{"formula": "Mo3WSe4Te4", "sg": "Imm2", "case": "neutral interstitial F atom, 24-atom cell", "xc": "rVV10", "remark": "doubtful", "net spin moment of the cell [μB]": 0.335, "largest spin moment on one atom [μB]": 0.113}
{"formula": "MnP-type PtGe", "sg": "Pnma", "case": "(001) surface, 9.2 Å film", "xc": "SCAN", "remark": "doubtful: it includes the strain energy of another functional's geometry", "surface energy [J/m²]": 1.3}
{"formula": "Al2GaP3O12", "sg": "C2", "xc": "PBEsol", "remark": "doubtful: it includes the strain energy of another functional's geometry", "energy of formation [eV per atom]": -2.4}
{"formula": "Mg2CaLi(110) surface", "sg": "P4/mmm", "case": "5.1 Å film", "xc": "PBEsol", "surface energy [J/m²]": 0.7}
{"formula": "Co2Cr(101) surface", "sg": "I4/mmm", "case": "9.5 Å film", "xc": "PBEsol", "remark": "doubtful", "mean distance to the nearest neighbour [Å]": 2.359, "distance between the film's outermost nuclei [Å]": 8.482, "shortest distance between two atoms [Å]": 2.337}
{"formula": "MoNbN2", "sg": "P-6m2", "case": "Sn-on-Mo substitution, 1 in 9", "xc": "PET-OMAD-S (machine-learned potential)", "substitution energy [eV]": 2.7}
{"formula": "beta-Y2Si2O7(110) surface", "case": "10.8 Å film", "xc": "PBEsol", "electron affinity [eV]": 2.1}
{"formula": "ordered LaGe0.5Si0.5", "sg": "Amm2", "xc": "PBE", "lattice constant a [Å]": 4.066, "lattice constant b [Å]": 4.598, "lattice constant c [Å]": 11.32}
{"formula": "MoN(10-10) surface", "sg": "P63/mmc", "case": "4.9 Å film", "xc": "r²SCAN+D3(BJ)-ATM", "surface energy [J/m²]": 2.3}
{"formula": "PtTe", "sg": "R-3m", "case": "two-dimensional crystal, 1 layer", "xc": "r²SCAN+rVV10", "mean distance to the nearest neighbour [Å]": 2.599, "height between the outermost atoms [Å]": 4.027, "lattice constant a [Å]": 3.934}
{"formula": "SnZrBa2O6", "sg": "P4/mmm", "case": "neutral Zr interstitial, 30-atom cell, from the pure elements", "xc": "PBEsol", "defect formation energy [eV]": 4.3}
{"formula": "ordered Zr0.5Ti0.5O2", "sg": "P2/c", "xc": "rSCAN", "remark": "doubtful: it includes the strain energy of another functional's geometry", "energy of formation [eV per atom]": -3.5, "experiment": "ZrTiO4 (Pbcn): formation enthalpy = -2024.1 kJ/mol (298 K)"}
{"formula": "ordered Cd0.8Hg0.2Te", "sg": "I-4", "case": "In-on-Cd substitution, 1 in 12", "xc": "PBEsol", "lattice constant a [Å]": 10.30, "lattice constant c [Å]": 6.524, "mean distance from the doped site to its 4 nearest neighbours [Å]": 2.863, "change in volume per atom [%]": 1.197}
{"formula": "Al3P2As", "sg": "P1", "case": "neutral Al interstitial, 24-atom cell, from the pure elements", "xc": "WC", "remark": "doubtful: it includes the strain energy of another functional's geometry", "defect formation energy [eV]": 3.2}
{"formula": "Al3N2P(100) surface", "sg": "Imm2", "case": "6.7 Å film", "xc": "PBE", "ionization potential [eV]": 5.5}
{"formula": "ordered Si0.5Ge0.5O2", "sg": "P-4m2", "case": "neutral O vacancy defect (next to 2 Ge), 24-atom cell", "xc": "rev-vdW-DF2", "calculated widest gap near the Fermi level [eV]": 1.520, "calculated gap between filled and empty levels [eV]": 1.520}
{"formula": "diamond (C)", "case": "(111) slab, 10.3 Å film, hydrogen-capped", "xc": "r²SCAN+rVV10", "remark": "doubtful: it includes the strain energy of another functional's geometry", "surface energy relative to the bulk and H2 molecules [J/m²]": -0.695}
{"formula": "Ni2LaGe2(100) surface", "sg": "I4/mmm", "case": "4.2 Å film", "xc": "AM05", "density of states within about 0.2 eV of the Fermi level [states/eV per atom]": 0.849}
{"formula": "CoB(001) surface", "sg": "Pnma", "case": "5.8 Å film", "xc": "PBEsol", "density of states within about 0.2 eV of the Fermi level [states/eV per atom]": 0.854}
{"formula": "PbSnCs4Cl12", "sg": "P4/mmm", "xc": "PBEsol", "energy of formation [eV per atom]": -1.5}
{"formula": "Al2CaSi2", "sg": "P-3m1", "xc": "PBEsol", "energy of formation [eV per atom]": -0.3}
{"formula": "TiCo", "sg": "Pm-3m", "xc": "r2SCAN", "volume [Å³ per atom]": 13}
{"formula": "GaCuSSe", "sg": "P3m1", "case": "As-on-S substitution, 11.1% As", "xc": "r²SCAN+D3(BJ)", "density of states within about 0.4 eV of the Fermi level [states/eV per atom]": 0.168}
{"formula": "cubic Li2S(111) surface", "case": "9.9 Å film", "xc": "PW91", "remark": "doubtful: it includes the strain energy of another functional's geometry", "surface energy [J/m²]": 0.3}
{"formula": "1T-NiTe2(10-10) surface", "sg": "P-3m1", "case": "13.3 Å film", "xc": "r²SCAN+rVV10", "work function [eV]": 4.9, "experiment": "NiTe2 (P-3m1): work function = 4.5 eV (single crystal, (0001) face, 300 K, low-energy cutoff in two-photon photoemission)"}
{"formula": "InGaAsBi(11-20) surface", "sg": "R3m", "case": "6.6 Å film", "xc": "HSE06+D4", "electron affinity [eV]": 4.2}
{"formula": "Ge3As4", "sg": "I-43d", "case": "Ce-on-Ge substitution, 1 in 12", "xc": "r2SCAN", "mean distance from the doped site to its 4 nearest neighbours [Å]": 2.884, "change in volume per atom [%]": 2.080}
{"formula": "RuCoSi2", "sg": "P21", "case": "(001) surface, 4.6 Å film", "xc": "PET-OMat-S (machine-learned potential)", "surface energy [J/m²]": 1.9}
{"formula": "BiSnCuAu(11-20) surface", "sg": "P3m1", "case": "4.4 Å film", "xc": "PBEsol", "remark": "doubtful: it includes the strain energy of another functional's geometry", "surface energy [J/m²]": 0.6}
{"formula": "HfSiC2", "sg": "R3m", "case": "neutral interstitial H atom, 28-atom cell", "xc": "r2SCAN", "calculated widest gap near the Fermi level [eV]": 1.547, "calculated gap between filled and empty levels [eV]": 0.000}
{"formula": "ZrHfMg4O8", "sg": "C2/m", "xc": "r2SCAN", "calculated widest gap near the Fermi level [eV]": 4.583, "calculated gap between filled and empty levels [eV]": 4.583}
{"formula": "SnZnO3(001) surface", "sg": "C2/m", "case": "23.0 Å film", "xc": "PBE", "ionization potential [eV]": 7.7}